Compound	Space group	Case	Theory	Remark	Result	experimental value
(110)-oriented SnIrO₄ surface	I4₁md	slab thickness = 6.9 Å	PBEsol	-	electronic DOS in a window of about ±0.2 eV centered on the Fermi energy 0.429 states/eV per atom	-
chalcopyrite CuGaSe₂	I4̄2d	neutral antisite gallium on the copper sublattice, 32-site supercell, all Δμ = 0 relative to the elemental phases	PBEsol	-	formation enthalpy 1.53 eV	-
Ta₂Nb₂AsP₃	C2	-	vdW-DF-cx	doubtful: it includes the strain energy of another functional's geometry	enthalpy of formation -0.91 eV per atom	-
B2 ScAg	-	-	r2SCAN	-	lattice parameter a 3.419 Å	a = 3.412 Å (experimental lattice constant quoted from earlier work)
InGaAl2O6	R3	-	r2SCAN	doubtful: it includes the strain energy of another functional's geometry	mixing energy relative to GaAlO₃ and InAlO₃ in the R3c structure 14.63 meV atom⁻¹	-
Cr₂Si₂Te₅S	-	two-dimensional (2D) nanosheet	PBE	-	mean NN distance 2.433 Å; thickness between the outermost atoms 3.566 Å; lattice parameter a 6.651 Å; lattice parameter b 11.62 Å; average distance d_avg from Te to the 3 nearest atoms 2.707 Å; average distance d_avg from S to the 3 nearest atoms 2.380 Å	-
rutile-type RuO₂	-	niobium at the ruthenium position, substituted fraction x = 1/8	r2SCAN	-	energy of substitution -5.07 eV	-
Ba3Sr	Fm-3m	-	PBE	-	volume per atom 60.9 Å^3/atom	-
PtMo₃Se₈	Pmm2	-	LDA	-	electronic DOS in a window of about ±0.4 eV centered on the Fermi energy 0.366 states/eV per atom	-
petříčekite (CuSe₂)	-	(100) surface plane, slab thickness = 7.5 Å	LDA	-	electronic DOS in a window of about ±0.2 eV centered on the Fermi energy 0.580 states/eV per atom	-
InAlNSb	P3m1	(11-20) surface, 7.7 Å film	r2SCAN	-	ionization potential (IP) 4.81 eV	-
RuNiGe₂	Pmc2₁	-	PBEsol	doubtful	electronic DOS in a window of about ±0.2 eV centered on the Fermi energy 0.216 states/eV per atom	-
HfSiC₂	-	(112̄0)-oriented film, around 10 Å in thickness, indices relative to the ordered structure's axes, outermost Hf exchanged for Ta	vdW-DF-cx	-	electron work function 3.66 eV	-
Ti₂NbMoSi₈	C222	-	PBE	-	enthalpy of formation -0.53 eV per atom	-
HfTiC	Cmmm	-	PBE	-	enthalpy of formation -0.68 eV per atom	-
(110)-oriented NbP surface	I4₁md	slab thickness = 5.9 Å	PET-OMat-S (machine-learned potential)	-	surface energy σ 2.12 J m-2	-
GeSi₂N₄	Cc	neutral nitrogen vacancy (site 4 of 4), calculated in a cell of 28 atoms	SCAN	-	net spin magnetic moment per cell 1 Bohr magnetons; max. atomic spin moment ms 0.217 Bohr magnetons	-
(100)-oriented Nb₂CN surface	Imm2	slab thickness = 6.0 Å	PET-OMAD-S (machine-learned potential)	-	surface energy σ 2.80 J m-2	-
(112̄0)-oriented hexagonal La₂O₂S surface	-	slab thickness = 10.2 Å	optB86b-vdW	-	EA 2.07 eV	-
TiZrPTe2	-	neutral Ti vacancy in a sheet, 35-atom cell, from the pure elements	PBE	doubtful: it includes the strain energy of another functional's geometry	formation enthalpy 3.79 eV	-
L12 Pt3Fe	Pm-3m	-	PBE+rVV10L	not the ground state	max. atomic spin moment ms 3.152 Bohr magnetons	ordered moment 3.3 μB (Cu3Au type, for Fe, atomically ordered, neutron diffraction)
LiGaS2	Pna21	(010) surface, 15.8 Å film	optB88-vdW	-	EA 3.77 eV	-
Sn2Ge3Se2Te3	Cm	(010) surface, 4.2 Å film	PBE	-	ionization potential (IP) 4.35 eV	-
BN	P6̄m2	two-dimensional (2D) nanosheet, 2 ML	r2SCAN	doubtful	EA 1.07 eV	BN (cubic, F-43m): electron affinity -0.3 eV
Mo₂WO₉	Cmmm	-	r2SCAN	doubtful: the gap is so narrow that the bands may be inverted	hole eff. mass (directional harmonic avg.) 1.836 m0	-
Ni₃Al₄	C2/m	-	PBE	-	volume per atom 14.5 Å^3/atom	-
Mn₂FeCo₂Ni₇	Pm	-	PBEsol	-	volume per atom 10.6 Å^3/atom	-
Zr₃CN	R3c	sulfur at the carbon position, S doping level: 25%	PBE	-	lattice parameter a 5.772 Å; cell length c 16.10 Å; average bond length at the dopant site (6 nearest neighbors) 2.483 Å; atomic volume change ΔΩ/Ω0 3.398 %	-
(110)-oriented rock-salt LaAs surface	Fm3̄m	slab thickness = 19.7 Å	r2SCAN	-	electronic DOS in a window of about ±0.2 eV centered on the Fermi energy 0.132 states/eV per atom	-
GaAl₃PSb₃	Pm	-	PET-OMAD-S (machine-learned potential)	-	arithmetic mean of the Voigt and Reuss shear moduli 28.60 GPa; modulus of elasticity (Hill average) 73.33 GPa; highest phonon frequency at q = 0 for the cell used in the calculation 380.4 cm^-1; VRH Poisson's ratio 0.282; empirically predicted hardness HV 4.319 GPa; isotropic aggregate VP 4.690 km/s	-
orthorhombic GeS	-	two-dimensional (2D) nanosheet, number of layers: 1	rev-vdW-DF2	-	EA 3.57 eV	GeS (Pnma): electron affinity 4.11 eV (photoemission ionisation energy minus band gap)
HfO2	P42/nmc	-	LDA	-	calculated minimum vertical band gap 4.773 eV	HfO2 (monoclinic, P21/c): smallest direct gap 5.61 eV (powder, 300 K, diffuse reflectance)